Computed values

| Crystal | Symmetry | System | Theory | Result | measured |
|---|---|---|---|---|---|
| ZnCeF$_6$ | R$\bar{3}$ | - | r2SCAN+U | mean atomic volume 15.5 A^3/atom | - |
| tetragonal WPbO$_4$ | - | - | r2SCAN+rVV10 | E$_f$ -2.11 eV per atom | formation enthalpy -1121 kJ/mol (298 K) |
| AgCuS | P-1 | - | the learned potential PET-MAD, at its own relaxed structure and not DFT's | V$_{atom}$ (MLIP) 16.25 A^3/atom; ML-potential formation energy E$_{form}$ -0.083 eV per atom; machine-learning force field (MLFF) energy above rival phases 100 meV per atom | AgCuS (Pmc21): volume 17.58 Å³/atom (13 K, diffraction) |
| Bi2TeO6 | Cmce | - | DFT-PBE | E$_f$ -1.11 eV per atom | - |
| SrAlGe | P-6m2 | - | DFT-r2SCAN | E$_f$ -0.56 eV per atom | - |
| Co$_2$NiMg$_2$O$_5$ | I4/mmm | - | r2SCAN+U | maximum magnetic moment on an individual atom 2.58 μB; saturation magnetic polarisation J$_s$ 0.00 T; energy of the lowest non-ferromagnetic order relative to the ferromagnetic state -86 meV per magnetic atom | - |
| Rb2HgCl2F2 | I4/mmm | - | DFT-r2SCAN | ρ$_{calc}$ 4.56 g/cm³; formation energy with respect to competing phases -43 meV per atom; E$_{coh}$ per atom 2.96 eV per atom | - |
| Ir$_2$HgS$_4$ | Fd$\bar{3}$m | - | DFT-HSE06 | theoretical smallest valence-to-conduction band separation at the same k-point 2.00 eV | - |
| AgBaSi | Immm | - | DFT-r2SCAN | ρ$_{calc}$ 5.39 g/cm³; formation energy with respect to competing phases 68 meV per atom; E$_{coh}$ per atom 3.57 eV per atom; Fermi-level density of states 0.57 per eV per atom | - |
| CrOF | I4/m | - | r2SCAN+rVV10 | ρ$_{calc}$ 3.82 g/cm³; formation energy with respect to competing phases 111 meV per atom; E$_{coh}$ per atom 5.16 eV per atom | - |
| C3H7O3Br | P1 | - | r2SCAN+D4 | E$_f$ -0.47 eV per atom | - |
| TiScSe$_2$ | P$\bar{3}$m1 | - | DFT-r2SCAN | net magnetization 0.00 μB/atom | - |
| PtMgY | P$\bar{6}$2m | - | the RPA on formation and cohesion (on PBEsol's orbitals) | energy of formation from the elements within the RPA -0.98 eV per atom | - |
| HfLuSbO$_6$ | P2/c | - | an optimally tuned hybrid (PBE-based) | SR exact-exchange weight from optimal tuning 27.3 %; spread of the WF selected for tuning 0.98 Å² | - |
| IrKCl$_2$F$_4$ | C2/c | - | DFT-r2SCAN | E$_f$ -1.75 eV per atom | - |
| HgCs$_2$Br$_4$ | P2$_1$/c | - | r2SCAN+rVV10 | net magnetization 0.00 μB/atom | - |
| Fe$_2$Li$_3$Si$_2$O$_8$ | P1 | - | r2SCAN+U | ρ$_{calc}$ 3.20 g/cm³; formation energy with respect to competing phases 68 meV per atom | - |
| Rb5Au4S8Cl | Pmmm | - | DFT-r2SCAN | E$_f$ -0.83 eV per atom | - |
| FeCaO$_2$Cl | C2/m | - | PBEsol+DMFT at 600 K | magnetic-ion share of the DOS at whichever edge of that gap has the smaller share 43 % | - |
| MnTlTe$_2$ | R$\bar{3}$m | double counting: fixed, kelvin: 600 | PBEsol+DMFT at 600 K with a fixed double counting, paramagnetic | E$_g$ (DMFT, paramagnetic) 0.0 eV; largest dynamically screened local magnetic moment along a single axis in the paramagnetic phase (DMFT) 4.0 μB; maximum instantaneous local moment along a single axis (DMFT) 4.07 μB | - |
| AcLaCl$_6$ | P$\bar{3}$ | - | DFT-HSE06 | theoretical band gap 5.98 eV | - |
| Sr2CuCoO4 | Pmmm | transition: Néel | PBE+U linear response | Curie-Weiss temperature from linear response -110 K | - |
| SnPbS$_2$ | Pmn2$_1$ | - | r2SCAN+rVV10 | ρ$_{calc}$ 6.38 g/cm³; formation energy with respect to competing phases 13 meV per atom; E$_{coh}$ per atom 3.77 eV per atom | SnPbS2 (teallite, Pnma): density 6.4 g/cm³ |
| BeCo$_8$LaSi$_4$ | I4/mcm | - | DFT-r2SCAN | maximum magnetic moment on an individual atom 1.56 μB; saturation magnetic polarisation J$_s$ 0.57 T; spin polarization ratio at the Fermi energy (absolute value) 16 %; energy of the lowest non-ferromagnetic order relative to the ferromagnetic state 5.3 meV per magnetic atom | - |